formula & symmetry & case & functional & theoretical band gap [eV] & measured \\
\hline
Au$_4$OS & #215 & - & DFT (PBEsol) & 1.09 & - \\
WMoN2 & P3m1 & +1.5% biaxial strain in the (10-10) plane & DFT-LDA & 0.00 & - \\
monoclinic hafnium oxide & - & - & rSCAN & 4.56 & band gap 5.7 eV (monoclinic) \\
Al$_3$As$_2$Sb & #156 & uniaxial strain ∥ [1$\bar{1}$00]: -0.75% & PBE0@PBE & 1.69 & - \\
WAsBr & - & 2D sheet, biaxially strained in plane by -1% & PW91 & 0.00 & - \\
KLi$_3$GeO$_4$ & #2 & (001) plane strained biaxially by -1% & PBE0@PBE & 6.26 & - \\
tetradymite-type Sb$_2$SeTe$_2$ & - & (0001) plane strained biaxially by -0.8% & PBE+D3(BJ) & 0.00 & unstrained Sb2SeTe2 (R-3m): band gap 0.34 eV (296 K, optical transmission) \\
In$_2$GaAlSb$_4$ & #6 & (100) plane strained biaxially by -1.6% & DFT-LDA & 0.00 & - \\
WMoSe$_4$ & - & 2D sheet & HSE06 hybrid DFT & 2.09 & - \\
Zn$_2$SeTe & #156 & +3% uniaxial deformation along [0001], cell otherwise fixed & HSE06@PBE & 1.07 & unstrained ZnSe0.5Te0.5 (alloy, F-43m): band gap 2.12 eV \\
alpha-germanium selenide & - & - & HSE06@PBE & 1.38 & band gap 1.2 eV (optical) \\
CaAl$_2$HfO$_6$ & #44 & uniaxial strain ∥ [100]: +2.4% & GW (G₀W₀@PBEsol) & 6.23 & - \\
LiOH (lithium hydroxide) & #160 & uniaxial strain ∥ [0001]: -3% & HSE03 & 6.48 & - \\
Cu3Au-type Pt$_3$Sn & - & at p = 5 GPa & DFT (PBE) & 0.00 & - \\
In$_3$GaTe$_2$Se$_2$ & #156 & (0001) plane strained biaxially by +0.5% & r2SCAN+rVV10 & 0.48 & - \\
cubic barium zirconate & - & - & GW (G₀W₀@PBE) & 4.60 & band gap 5.0 eV (perovskite, powder, optical spectroscopy) \\